DFT results

When C6H15N3O7 [P2_1] is calculated with rVV10, the calculated electronic band gap is 3.57 eV.
When Co2PtCu [Pmmm] is calculated with GGA-PBEsol, the θ_D from elastic constants is 404.8 K.
When brannerite-type ZnV2O6 [C2/m] (+2% uniaxial strain along [001]) is calculated with GGA-PBEsol (remark: doubtful), the effective mass of electrons is 2.01 mₑ.
In the lab, unstrained Ca3SiO (Imma) shows a band gap of 0.87 eV (powder, diffuse reflectance). When Ca3SiO [Imma] (-0.5% uniaxial strain along [010]) is calculated with HSE, the calculated electronic band gap is 0.58 eV.
We ran HSE on MgSn3S2Se2 [R-3m] and found that its calculated electronic band gap is 0.00 eV.
We ran HSE on GeAs4STe6 [P-3m1] (+1.5% biaxial strain in the (0001) plane) and found that its calculated minimum vertical band gap is 0.571 eV.
We ran EAM (force field) on CoNi5Cu4 [P4/mmm] (-1.6% uniaxial strain along [100]) and found that its ΔE vs. the undeformed cell is 2.008 meV/atom and its σ_uniaxial (tensile > 0) is -3.662 GPa.
Experiment gives Cu3PSe4 (Pmn21) a volume of 20.39 Å³/atom (diffraction). When enargite-type copper selenophosphate is calculated with SevenNet-l3i5 (machine-learned potential), the V/N is 21.0 Å3/atom.
We ran r2SCAN+D3(BJ) on V2Sn3Se10 [P-3m1] (at 4 GPa) and found that its net magnetization is 0.15 μB per atom.
When NaLiRaSnS4 [I-4] (on the lattice of NaLiRaSnSe4) is calculated with HSE, the onset energy of strong light absorption (abs. coeff. 10/μm) is 4.130 eV, the reflectance at 589 nm is 12.73 %, the n(589 nm) is 2.109, the absorption index k at 589 nm is 0.000, the n(193 nm) is 2.380 and the absorption index k at 193 nm is 1.665.
We ran BEEF-vdW on Mn4AgC2As [P-6m2] and found that its formation energy from the elements is -0.02 eV atom⁻¹.
We ran GGA-PBEsol on Ba2PdIn7 [P-4m2] and found that its V/N is 27.7 Å3/atom.
We ran r2SCAN+SOC on lead(II) zirconate [Amm2] (-1.5% uniaxial strain along [001]) and found that its hole effective mass (harmonic mean over directions) is 0.605 mₑ, its ΔE vs. the undeformed cell is 1.479 meV/atom and its σ_uniaxial (tensile > 0) is -2.163 GPa.
We ran r²SCAN on Ag7Cu [Fmmm] and found that its V/N is 16.6 Å3/atom.
We ran SCAN+rVV10 on Hg2Zn5Te7 [I-4m2] (remark: doubtful: it includes the strain energy of another functional's geometry) and found that its formation energy from the elements is -0.35 eV atom⁻¹.
We ran GGA-PBEsol on NbMnPd6 [P4/mmm] and found that its net magnetization is 0.57 μB per atom.
When Mg3MoN3 [Cmcm] (+0.8% biaxial strain in the (001) plane) is calculated with PET-OMAD-S (machine-learned potential) (remark: doubtful: it relaxed to a cell whose proportions differ from the given one's by over 8%), the V/N is 12.3 Å3/atom.
We ran r²SCAN on InTa3Bi5 [P6/mmm] and found that its V/N is 29.3 Å3/atom.
When C5H12O4 [I-4] (at 6 GPa) is calculated with MS-B86bl, the hole effective mass (harmonic mean over directions) is 2.160 mₑ.
When La3Cu3Sb4 [I-43d] (at 6 GPa) is calculated with r²SCAN, the onset energy of strong light absorption (abs. coeff. 10/μm) is 1.281 eV, the reflectance at 589 nm is 50.03 %, the n(589 nm) is 4.304, the absorption index k at 589 nm is 2.514, the n(193 nm) is 1.493 and the absorption index k at 193 nm is 2.375.
We ran rev-vdW-DF2 on MgSc2S4 [R-3m] and found that its effective mass of electrons is 1.42 mₑ.
We ran r²SCAN on CaRhF6 [R-3m] and found that its electronic DOS in a window of about ±0.2 eV centered on the Fermi energy is 0.599 states/eV per atom, its near-E_F spin polarization is -99.99 % and its highest spin magnetic moment among all atomic sites is 0.664 μB.
We ran AM05+SOC on Mo2CrRhN [P4/mmm] and found that its net magnetization is 0.12 μB per atom.
We ran GGA-PBEsol on Pt3Ni2CuAl6 [Cmmm] and found that its formation energy from the elements is -0.74 eV atom⁻¹.